When AuSbSSe (R3m) (P = 3 GPa) is calculated with DFT-PBEsol, the calculated band gap is 0.38 eV.
We ran MACE-MPA-0 (machine-learned potential) on ordered PbS0.875Se0.125 (P2/m) and found that its volume per atom is 27.6 A^3/atom.
When Mg2Sc2AlGaO8 (Pm) is calculated with DFT (LDA), the minimum first-shell distance around Ga is 1.896 Å and the maximum distance from Ga to its first-shell neighbors is 1.926 Å.
When In3N2P (P3m1) is calculated with PET-OMat-S (machine-learned potential), the ΔE_f is 0.09 eV atom⁻¹.
We ran DFT-PBEsol on Mn3Ni3AsP2 (P-6) (remark: not the ground state) and found that its magnetic moment per atom is 0.80 μ_B/atom.
We ran rVV10 on ordered In0.25Ga0.75Te (P3m1) (uniaxially strained by +1.5% along [1-100], zero transverse strain) and found that its strain energy is 1.354 meV atom⁻¹ and its uniaxial normal stress (compression negative) is 0.868 GPa.
We ran MACE-MPA-0 (machine-learned potential) on FeSi-type RuSi (P213) and found that its volume per atom is 13.2 A^3/atom.
When Sc2InN3 (I4/mmm) is calculated with WC, the volume per atom is 11.7 A^3/atom.
We ran rev-vdW-DF2 on In2SbF (P-6m2) and found that its volume per atom is 24.8 A^3/atom.
When YAlO3 (R-3c) (-3.6% uniaxial strain along [0001], other dimensions held) is calculated with DFT-PBEsol (remark: without LO-TO splitting), the ω_max(Γ) is 802 1/cm.
When TiW (Cmmm) (+1.6% (010) biaxial strain, out-of-plane dimension fixed) is calculated with DFT-PBE, the mean nearest-neighbour distance is 2.785 Å, the minimum first-shell distance around W is 2.785 Å and the maximum distance from W to its first-shell neighbors is 2.792 Å.
When B2 CaHg is calculated with DFT-PBEsol (remark: doubtful), the density of states N(E) averaged over approximately E_F ± 0.2 eV is 0.626 states/eV per atom and the mean Fermi velocity ⟨v_F⟩ is 7.109 10⁵ m/s.
We ran SevenNet-0+D3(BJ) (machine-learned potential) on BaSrZrTiO6 (P42/m) and found that its ΔE_f is -3.29 eV atom⁻¹.
We ran DFT-r2SCAN on AlGa3O6 (R3) (+2% biaxial strain in the (0001) plane, other dimensions held) and found that its calculated smallest direct gap is 3.428 eV. When Al0.5Ga1.5O3 (alloy, monoclinic beta, C2/m) is measured, the band gap is 5.15 eV (film, XPS energy loss onset).
We ran PBE+U on NaFeF4 (P21/c) and found that its a-axis lattice constant is 8.060 Å, its unit cell dimension b is 5.415 Å, its c-axis lattice parameter is 7.644 Å and its conventional unit-cell parameter β is 102.2 °. Measurements on NaFeF4 (P21/c) find a = 7.908, b = 5.351, c = 7.531 Å (diffraction, on the paper's own axes).
When ordered In0.5Ga0.5N (P3m1) is calculated with PBEsol+D3(BJ), the volume per atom is 13.4 A^3/atom.
When TiAl3N4 (P-43m) is calculated with DFT-PBE, the volume per atom is 11.1 A^3/atom.
When MnTe (I-4m2) (P = 6 GPa) is calculated with DFT-PBEsol, the crystallographic density D_x is 5.832 g/cm³, the mean nearest-neighbour distance is 2.569 Å, the minimum first-shell distance around Te is 2.569 Å, the maximum distance from Te to its first-shell neighbors is 2.569 Å and the dilatation ΔV/V is -11.24 %. Experiment gives MnTe (hexagonal, P63/mmc) at ambient pressure a density of 6 g/cm³ (298 K).
When an atomically thin sheet of MoTe2 (biaxial in-plane strain ε = +1.5%) is calculated with Stillinger-Weber (force field), the strain energy is 5.360 meV atom⁻¹ and the average in-plane stress (tensile positive) is 1.500 N/m.
We ran PET-OMat-S (machine-learned potential) on LaNdH6 (R-3m) (+1.5% (0001) biaxial strain) and found that its strain energy is 2.913 meV atom⁻¹ and its average of the two in-plane principal stresses (tension taken as positive) is 2.909 GPa.
When ordered Ge0.25Si0.75O2 (C2) (uniaxially strained by -1.6% along [100]) is calculated with rigid-ion Morse (force field), the strain energy is 0.504 meV atom⁻¹ and the uniaxial normal stress (compression negative) is -0.693 GPa.
When LaPb2TaO6 (Fm-3m) is calculated with DFT-r2SCAN, the electron band mass is 0.31 mₑ.
When ScLuAl2O6 (P-3m1) is calculated with SevenNet-l3i5 (machine-learned potential), the G_VRH is 92.22 GPa, the Young's modulus (Voigt–Reuss–Hill average) is 237.6 GPa, the C11 is 284.4 GPa, the C12 is 132.9 GPa, the C13 is 142.8 GPa and the C33 is 274.8 GPa.
We ran DFT-PBE on TiPtS4 (P3m1) (at the lattice parameters of SnPtS4) and found that its calculated band gap is 0.15 eV.